Computed values

Lu2Mn3NiSi4 (C222) / hybrid DFT (HSE06) (remark: doubtful; without LO-TO splitting) / highest zone-center phonon frequency: 454 cm⁻¹
hexagonal Na3P / DFT-PBEsol / bulk modulus: 26 GPa [measured: bulk modulus 26.5 GPa (hexagonal Na3As-type, powder, 300 K, XRD pressure-volume data)]
C2 Nb1 Si1 Ta2 (I4mm) / hybrid DFT (HSE06) / calculated band gap: 0.00 eV
H4 Hf2 S1 Se3 (Cm) / rVV10 / calculated band gap: 0.63 eV
Al1 As1 Ga1 N1 (R3m) / TASK / density of states within about 0.2 eV of the Fermi level: 0.061 states/eV per atom
Ag1 Mg1 Pd1 Zr1 (F-43m) / HISS+SOC / volume: 18.2 Å³ per atom
Cu1 O1 (P42/mmc), biaxially strained by +3% in the (100) plane / DFT (r2SCAN) / density of states within about 0.2 eV of the Fermi level: 0.568 states/eV per atom / mean Fermi velocity: 2.862 10⁵ m/s / energy relative to the unstrained cell: 19.08 meV/atom / mean in-plane stress, positive in tension: 9.180 GPa
TiP-type ZrP / MS-B86bl / volume: 18.7 Å³ per atom [measured: ZrP (Fm-3m): volume 18.30 Å³/atom (diffraction)]
Al5 N3 O3 (Pmm2) / SOGGA (remark: doubtful) / hole mass (harmonic mean over directions): 2.320 m_e
half-Heusler ZrRhSb / mBJ / calculated smallest direct gap: 2.068 eV
Mo1 Pd3 (I4/mmm) / DFT (r2SCAN) / elastic Debye temperature: 386.5 K
GaAlB2P4 (Pm) / DFT-PBEsol / formation energy: -0.18 eV per atom